formula; symmetry; functional; result; expt.
Hf2Ta2HgSi; F222; r²SCAN; bulk modulus 171 GPa; -
HfNi4As4; I4/mmm, no. 139; r2SCAN+rVV10; "density 8.30 g/cm³; energy above competing phases 311 meV/atom; cohesive energy 4.50 eV/atom; states at Fermi level 0.62 per eV per atom"; -
Ca2SiO4 (calcium orthosilicate); P4/mmm, no. 123; r²SCAN; "density 3.86 g/cm³; energy above competing phases 185 meV/atom; cohesive energy 6.03 eV/atom"; Ca2SiO4 (phase not stated): density 2.97 g/cm³ (293 K, approximate)
VZnC; P2/m, no. 10; r²SCAN; "density 6.58 g/cm³; energy above competing phases 72 meV/atom; cohesive energy 4.92 eV/atom; states at Fermi level 0.41 per eV per atom"; -
Bi2(SO4)3; C2/c; HSE06; calculated band gap 6.00 eV; -
HfCuAg2; P4/nmm, no. 129; r²SCAN; "density 11.18 g/cm³; energy above competing phases 37 meV/atom; cohesive energy 4.06 eV/atom; states at Fermi level 0.28 per eV per atom"; -
α-NbO2; I41/a; r²SCAN; net magnetic moment 0.00 μB per atom; -
MnFe5B3; Fmmm, no. 69; r²SCAN; volume 9.3 Å³ per atom; -
CrV7Si3BO16; R3m; r²SCAN; bulk modulus 219 GPa; -
Tm2S3 (dithulium trisulfide); P-62m, no. 189; r²SCAN; volume 29.0 Å³ per atom; Tm2S3 (R-3c): volume 24.11 Å³/atom (diffraction)
ZnNiRuO4; Imma, no. 74; r2SCAN+U; calculated band gap 0.36 eV; -
PdSc2O4; P2/c, no. 13; r²SCAN; net magnetic moment 0.00 μB per atom; -
VMn3C; Pm-3m, no. 221; r²SCAN; volume 12.4 Å³ per atom; -
CdSc2O4; Fd-3m, no. 227; r²SCAN; net magnetic moment 0.00 μB per atom; -
Al3CO2; P1, no. 1; r2SCAN+rVV10; "density 3.32 g/cm³; energy above competing phases 122 meV/atom; cohesive energy 5.94 eV/atom"; -
CsPO3; Pbcm; r2SCAN0; formation energy -2.48 eV per atom; CsPO3 (phase not stated): formation enthalpy -296.7 kcal/mol (298 K)
MgCdO2; R-3m; r²SCAN; "density 6.27 g/cm³; energy above competing phases 59 meV/atom; cohesive energy 4.17 eV/atom"; -
La2AlTaO4N2; I4/mmm, no. 139; HSE06; formation energy -2.63 eV per atom; -
Na2Ni3Mn2Sn2O10; P-1, no. 2; r²SCAN; "shear modulus 71 GPa; Young's modulus 180 GPa"; -
Ba3Cd2Sc2As2O5 (105) surface; I4/mmm, no. 139; r²SCAN; ionization potential 2.54 eV; -
Na2W4O13 (sodium tetratungstate); P-1, no. 2; r²SCAN; energy above competing phases 65 meV/atom; -
Cr8Ga4CN3; P63/mmc; r²SCAN; volume 11.7 Å³ per atom; -
Li2O2; C2/m; r²SCAN; formation energy -1.50 eV per atom; Li2O2 (hexagonal, P63/mmc): formation enthalpy -632.62 kJ/mol (298 K)
AlPO4; P2221; a fit to the RPA's screening (on r2SCAN's bands); inverse range of the screening 1.33 Å⁻¹; -